DFT results

Hg3Be2S5 in R3m
functional: MACE-MPA-0+D3(BJ) (machine-learned potential)
average volume per atom: 20.5 Å3/atom

Ba2MgRhO6 in Fm-3m
functional: r²SCAN
remark: not the ground state
average volume per atom: 13.1 Å3/atom

Pb4BiSbBr2 in Imma
functional: SevenNet-l3i5 (machine-learned potential)
average volume per atom: 34.9 Å3/atom

silver gold chloride AgAuCl4 in C2/m
functional: r2SCAN+D3(BJ)
average volume per atom: 25.5 Å3/atom
experimental value: AgAuCl4 (C2/c): volume = 24.88 Å³/atom (diffraction)

Ru-Pt compound Ru5Pt4 in I4/mmm, uniaxial [110] strain of +2%
functional: SevenNet-l3i5 (machine-learned potential)
average volume per atom: 14.7 Å3/atom

cesium gold arsenide Cs5AuAs2 in R-3m
functional: GGA-PBEsol
average volume per atom: 38.4 Å3/atom

manganese germanide MnGe in P6/mmm
functional: BEEF-vdW
average volume per atom: 15.3 Å3/atom

Y-Zn-Ga compound Y9ZnGa2 in Cmmm
functional: HISS
average volume per atom: 28.9 Å3/atom

Cs-Rb-K-Bi compound Cs3RbK2Bi2 in P3m1
functional: r²SCAN
average volume per atom: 52.6 Å3/atom

BaMg2GaO4F in I4/mcm
functional: HSE
average volume per atom: 11.8 Å3/atom

C6H15Cl3CuN2O in Pna21, external pressure of 1 GPa
functional: CHGNet 0.3.0+D3(BJ) (machine-learned potential)
average volume per atom: 8.7 Å3/atom
experimental value: C6H15Cl3CuN2O (Pna21) at ambient pressure: volume = 9.76 Å³/atom (93 K, diffraction)

VSnSe3Te in Pm
functional: r2SCAN+D3(BJ)
average volume per atom: 25.0 Å3/atom